Computed values

With HSE06, we obtain for Ta2WSiC4 in P3m1 (-0.8% biaxial strain in the (0001) plane) a mean atomic volume of 12.6 Å³/atom.
Calculations on hexagonal CaMg6La in P-6m2 with PET-OMat-S (machine-learned potential) yield a mean atomic volume of 27.1 Å³/atom.
Calculations on cubic RhPSe in P2_13 with PET-OMAD-S (machine-learned potential) yield a mean atomic volume of 16.0 Å³/atom.
With r2SCAN, we obtain for monoclinic ScHfTi2N4 in P2/m a mean atomic volume of 10.4 Å³/atom.
With BEEF-vdW, we obtain for monoclinic InGaSb2Se2Te4 in Pm a mean atomic volume of 31.4 Å³/atom.
Calculations on trigonal CuRh2 in P-3m1 with vdW-DF2 yield a mean atomic volume of 14.8 Å³/atom.
Calculations on tetragonal CuMnAs in P4/nmm (biaxially strained by -3% in the (001) plane) with CHGNet 0.3.0 (machine-learned potential) (remark: not the ground state) yield a mean atomic volume of 13.8 Å³/atom.
Calculations on monoclinic Au2In2Se3S in Pm with r²SCAN+D3(BJ) yield a mean atomic volume of 26.3 Å³/atom.
With LDA, we obtain for rhombohedral InGaNAs in R3m a mean atomic volume of 18.3 Å³/atom.
With r²SCAN+D3(BJ)+SOC, we obtain for tetragonal CuAlSiSe4 in I-4 a mean atomic volume of 22.2 Å³/atom.
Calculations on tetragonal IrPtSn4 in P4/mmm with HISS+SOC yield a mean atomic volume of 21.4 Å³/atom.
Calculations on VMn2Al in I4/mmm with SevenNet-0 (machine-learned potential) yield a mean atomic volume of 12.3 Å³/atom.
Experiment gives unstrained Ge (Fd-3m) a volume of 22.64 Å³/atom (298 K, diffraction). With LDA, we obtain for hexagonal-diamond Ge in P63/mmc (+2% uniaxial strain along [1-100]) a mean atomic volume of 23.0 Å³/atom.
With LDA, we obtain for trigonal CsKSbH in P3m1 a mean atomic volume of 32.6 Å³/atom.
With PET-MAD-S 1.6 (machine-learned potential), we obtain for tetragonal MgCdSi2As4 in I-4 (uniaxially strained by -1.2% along [110]) a mean atomic volume of 23.6 Å³/atom.
Calculations on cubic MgY2Al in Fm-3m with OFR2 yield a mean atomic volume of 24.4 Å³/atom.
Experimentally, GdCo3B2 (P6/mmm) has a volume of 11.15 Å³/atom (diffraction). Calculations on hexagonal GdCo3B2 in P6/mmm with LDA+U yield a mean atomic volume of 10.4 Å³/atom.
In experiments on unstrained Ni3Sn (P63/mmc), the volume is 12.89 Å³/atom (diffraction). Calculations on hexagonal Ni3Sn (uniaxially strained by +1.2% along [1-100]) with r²SCAN+SOC yield a mean atomic volume of 12.6 Å³/atom.
With PET-MAD-S 1.6 (machine-learned potential), we obtain for monoclinic Ag3C3N3Te2S in Cm a mean atomic volume of 27.1 Å³/atom.
With HSE06, we obtain for RbNaIn2Br4 in P2/m a mean atomic volume of 36.5 Å³/atom.
Calculations on hexagonal ZrNbRuC in P-6m2 with r2SCAN yield a mean atomic volume of 14.6 Å³/atom.
With rev-vdW-DF2, we obtain for cubic Ba2SrSc in F-43m a mean atomic volume of 44.8 Å³/atom.
Calculations on D022 TiAl3 with rMS-RPBEl yield a mean atomic volume of 16.0 Å³/atom.
Calculations on tetragonal Mg2SiGeSb4 in I-4 with HSE06 yield a mean atomic volume of 30.7 Å³/atom.